First-principles data

Task: estimate the r2SCAN meta-GGA result for Hf at a substitutional site in Ge (at the experimental lattice parameters, charge state 0) (remark: such values missed their lab check; one k-point can split like atoms by about 0.3 eV).
Answer: initial-state Ge 2p binding-energy shift from the perfect crystal (mean over 4 atoms 2.6 Å from the defect's centre) -0.71 eV, initial-state Ge 2p binding-energy shift from the perfect crystal (mean over 6 atoms 4.0 Å from the defect's centre) 0.02 eV, initial-state Ge 2p binding-energy shift from the perfect crystal (mean over 5 atoms 4.1 Å from the defect's centre) 0.02 eV and initial-state Ge 2p binding-energy shift from the perfect crystal (mean over 2 atoms 4.7 Å from the defect's centre) 0.02 eV

Task: estimate the HSE06 hybrid DFT result for an N vacancy near the interface of Si3N4 on the polar faces of Al0.25Ga0.75N (5.8 Å into the Al0.25Ga0.75N from interface 2, the N face, (000-1), of Al0.25Ga0.75N against Si3N4, at a site bonded to 2 Al + 2 Ga) (remark: one site in one model; this method missed its lab check).
Answer: vertical level above valence band of Al0.25Ga0.75N (charge +3 to +2) 1.90 eV, relaxation energy after the vertical transition (charge +3 to +2) 1.03 eV and mass-weighted displacement ΔQ between the charge states (+3/+2) 3.6 amu^½ Å

Task: estimate the optB88-vdW//rev-vdW-DF2 result for the (101) face of IrSi [Pnma] (outer planes as cut: Ir2/Ir2/Si/Si at depths of 0.0/1.7/1.9/2.5 Å, axes: 5.6 × 3.3 × 6.3 Å) (remark: not checked against measurements).
Answer: work function 5.13 eV
Experiment gives IrSi (Pnma) a work function of 5.08 eV (photoemission in UHV).

Task: estimate the r2SCAN+rVV10//rev-vdW-DF2 result for Ru(C2H4) adsorbed on the Ru(10-15) surface (remark: the same calculation in rev-vdW-DF2 missed its lab check).
Answer: formation energy (against Ru(s), CH4(g) and H2(g)) 1.01 eV